Computed values

With DFT (r2SCAN), we obtain for hexagonal UV2 (P6/mmm, No. 191) a V/N of 16.4 Å³/atom.
With DFT-PBEsol, we obtain for HfSiGe2O8 (P-1) (P-1 order with 67% unlike pairs) a V/N of 9.8 Å³/atom.
With r2SCAN+D3(BJ)-ATM, we obtain for rhombohedral Sc3Ga2Al2N7 (R3m, No. 160) (+2.4% uniaxial deformation along [11-20]) a V/N of 10.0 Å³/atom.
Calculations on monoclinic Au3Cu7 (C2/m, No. 12) (+2.4% uniaxial deformation along [100]) with EAM (force field) yield a V/N of 13.3 Å³/atom.
With PET-OMAD-S (machine-learned potential), we obtain for cubic CsBaP (F-43m, No. 216) a V/N of 40.0 Å³/atom.
With DFT (r2SCAN), we obtain for trigonal CdZn2Bi2 (P-3m1, No. 164) a V/N of 26.1 Å³/atom.
Calculations on orthorhombic gold(II) fluoride (Cmce, No. 64) with DFT (LDA) yield a V/N of 14.2 Å³/atom.
Calculations on chalcopyrite silver indium disulfide (I-42d, No. 122) with DFT-PBEsol yield a V/N of 23.8 Å³/atom. In the lab, AgInS2 (I-42d) shows a volume of 24.16 Å³/atom (diffraction).
Calculations on orthorhombic MgTiAg4 (Cmmm, No. 65) with EAM (force field) yield a V/N of 18.3 Å³/atom.
With DFT (r2SCAN), we obtain for ScTiZr6 (P-6m2) a V/N of 22.7 Å³/atom.
With PET-OMat-S (machine-learned potential), we obtain for rhombohedral AgNi8In3 (R3m, No. 160) (under biaxial strain of +1% in the (10-10) plane) a V/N of 13.9 Å³/atom.
With DFT-PBEsol, we obtain for orthorhombic YLu2Sc3Pd6 (Immm, No. 71) (-1% uniaxial deformation along [001]) a V/N of 18.6 Å³/atom.